Calculated properties

Task: estimate the r2SCAN result for Y$_{2}$ScCu$_{2}$AgO$_{6}$ in No. 5.
Answer: highest Γ-point phonon frequency of the simulation cell 661.5 cm-1 and mixing enthalpy with respect to C2/m Y$_{2}$ScCu$_{3}$O$_{6}$ and C2/m Y$_{2}$ScAg$_{3}$O$_{6}$ 14.71 meV atom⁻¹

Task: estimate the r2SCAN result for RbTe in No. 55.
Answer: highest Γ-point phonon frequency of the simulation cell 164.6 cm-1

Task: estimate the MACE-MPA-0 (machine-learned potential) result for CuAgAl$_{2}$O$_{4}$ in No. 82.
Answer: highest Γ-point phonon frequency of the simulation cell 761.0 cm-1

Task: estimate the PET-OMat-S (machine-learned potential) result for AgS in No. 12.
Answer: highest Γ-point phonon frequency of the simulation cell 303.3 cm-1

Q: What does HSE06 give for Rb$_{3}$Cr$_{3}$TeS$_{5}$ in No. 8?
A: The highest Γ-point phonon frequency of the simulation cell is 334.0 cm-1, the largest atomic spin magnetic moment is 3.092 Bohr magnetons and the mixing enthalpy with respect to R3m RbCrS$_{2}$ and R3m RbCrTe$_{2}$ is 39.63 meV atom⁻¹.

Q: What does r²SCAN+D4 give for BaSrCaB$_{2}$O$_{6}$ in No. 8?
A: The highest Γ-point phonon frequency of the simulation cell is 1255 cm-1 and the mixing enthalpy with respect to C2/m Ba$_{2}$CaB$_{2}$O$_{6}$ and C2/m Sr$_{2}$CaB$_{2}$O$_{6}$ is 10.28 meV atom⁻¹.

Task: estimate the MACE-MPA-0+D3(BJ) (machine-learned potential) result for Cs$_{2}$P$_{2}$SO$_{5}$ in No. 44.
Answer: highest Γ-point phonon frequency of the simulation cell 1169 cm-1

Task: estimate the r2SCAN result for cuprous chromite in No. 63 (at 3 GPa).
Answer: highest Γ-point phonon frequency of the simulation cell 757.2 cm-1 and largest atomic spin magnetic moment 2.537 Bohr magnetons
In experiments on CuCrO2 (R-3m), the ordered moment is 2.8 μB (for Cr, give or take 0.2, the largest moment of an elliptical helix, at 5 K, by neutron diffraction, on a single crystal).

Task: estimate the PET-OMat-S (machine-learned potential) result for NiCuAg2 in C2/m.
Answer: highest Γ-point phonon frequency of the simulation cell 236.3 cm-1 and mixing enthalpy with respect to R-3m NiCu$_{3}$ and R-3m NiAg$_{3}$ 92.06 meV atom⁻¹

Task: estimate the r²SCAN+D3(BJ) result for ordered Hf$_{0.5}$Zr$_{0.5}$SnS$_{4}$ in No. 12.
Answer: highest Γ-point phonon frequency of the simulation cell 338.3 cm-1 and mixing enthalpy with respect to P2/m ZrSnS$_{4}$ and P2/m HfSnS$_{4}$ 0.176 meV atom⁻¹

Task: estimate the r2SCAN result for Ba$_{2}$Bi$_{2}$O$_{2}$Te$_{2}$S in No. 12.
Answer: highest Γ-point phonon frequency of the simulation cell 517.0 cm-1 and mixing enthalpy with respect to C2/m Ba$_{2}$Bi$_{2}$O$_{2}$S$_{3}$ and C2/m Ba$_{2}$Bi$_{2}$O$_{2}$Te$_{3}$ -12.61 meV atom⁻¹

Q: What does MACE-MPA-0 (machine-learned potential) give for CaSr$_{2}$InO in No. 123?
A: The highest Γ-point phonon frequency of the simulation cell is 301.2 cm-1.